Computed values

Q: What does r2SCAN meta-GGA give for ordered Hf2In0.5Ga0.5 (C2/m, #12)?
A: The formation energy per atom is -0.3 eV/atom.

Task: estimate the HSE06+D3(BJ) result for C6H6BrN (P2_1/m, #11) (under 1.5 GPa pressure).
Answer: V/N 10 Å³/atom
Experiment gives C6H6BrN (P21/m) at ambient pressure a volume of 11.43 Å³/atom (120 K, diffraction).

Task: estimate the GW (G0W0@PBE) result for wurtzite LiBr (under 3 GPa pressure).
Answer: calculated direct band gap 7.612 eV
Measurements on LiBr (Fm-3m) at ambient pressure find a band gap of 7.9 eV.

Q: What does GAM give for ordered TaW0.2Mo0.8 (P4/mmm, #123)?
A: The formation energy per atom is -0.1 eV/atom.